Computed values

[r2SCAN+rVV10] Sb2Se2Te (R-3m), 2D sheet, 1 layer (remark: doubtful: it includes the strain energy of another functional's geometry): formation energy = -0.1 eV per atom
[r2SCAN+D3(BJ)] Hf2ZrSSe5 (Cm), sheet, 1 layer: formation energy = -1.5 eV per atom
[PET-OMat-S (machine-learned potential)] Heusler FeCo2In (Fm-3m): formation energy = 0.1 eV per atom
[DFT (LDA)] Na3Pb2 (Cmmm): formation energy = -0.2 eV per atom
[r2SCAN+rVV10] ordered Si0.5Ge0.5 (C2/c) (remark: doubtful: it includes the strain energy of another functional's geometry): formation energy = 0.2 eV per atom
[PBE+D3(BJ)] In2SiGeO7 (Cm) (remark: doubtful: it includes the strain energy of another functional's geometry): formation energy = -1.9 eV per atom
[PBE+SOC] W14TaMo (I-42m) (remark: doubtful: it includes the strain energy of another functional's geometry): formation energy = 0.1 eV per atom
[r2SCAN+rVV10] ordered Sn0.5Ge0.5Bi2Te4 (C2/m), 2D sheet, 1 layer (remark: doubtful: it includes the strain energy of another functional's geometry): formation energy = -0.2 eV per atom
[DFT-PBE] ZrGe3O8 (P2/m): formation energy = -1.9 eV per atom
[DFT-PBE] ordered Ba0.5Sr0.25Ca0.25TiO3 (I4/mmm): formation energy = -3.1 eV per atom
[DFT-PBEsol] Co3Ni2 (C2/m): formation energy = 0.0 eV per atom
[DFT-PBEsol] Ru3RhCo2Al6 (Cmmm): formation energy = -0.7 eV per atom
[DFT (LDA)] B20 nickel monosilicide (remark: doubtful: it includes the strain energy of another functional's geometry): formation energy = -0.5 eV per atom; vs observed: NiSi (Pnma): formation enthalpy -86.3 kJ/mol
[PET-OMat-S (machine-learned potential)] Ta2NbC3 (I4/mmm): formation energy = -0.6 eV per atom
[TPSS] Sr5Sb2PO12 (P-1) (remark: doubtful: it includes the strain energy of another functional's geometry): formation energy = -2.2 eV per atom
[vdW-DF-cx] LuNbS6 (Pm), sheet, 1 layer (remark: doubtful: it includes the strain energy of another functional's geometry): formation energy = -1.2 eV per atom